## ScZrPd4Ga2 in P-6m2, no. 187
r²SCAN+SOC results
volume: 17.0 Å³ per atom

## hafnium germanate (HfGeO4) in P-42_1m, no. 113
PET-OMAD-S (machine-learned potential) results
volume: 10.9 Å³ per atom
measured: HfGeO4 (I41/a): volume = 10.34 Å³/atom (diffraction)

## AlB2-type magnesium diboride, -1.5% uniaxial strain along [11-20]
mBEEF results
volume: 9.3 Å³ per atom
measured: unstrained MgB2 (P6/mmm): volume = 9.68 Å³/atom (diffraction)

## ordered In0.25Al0.75P in Amm2, no. 38
DFT-LDA results
volume: 21.1 Å³ per atom

## BaLaS2F in P4/nmm, no. 129
PET-MAD-S 1.6 (machine-learned potential) results
volume: 26.0 Å³ per atom

## TiRh2Al3 in P4/mmm, no. 123
GGA-PBEsol results
volume: 14.1 Å³ per atom

## ordered Si0.375Ge0.625 in P-43m, no. 215
Tersoff (force field) results
volume: 21.6 Å³ per atom

## dicalcium germanate (Ca2GeO4) in Fddd, no. 70
rigid-ion Morse (force field) results
volume: 14.3 Å³ per atom
measured: Ca2GeO4 (Pnma): volume = 14.46 Å³/atom (295 K, diffraction)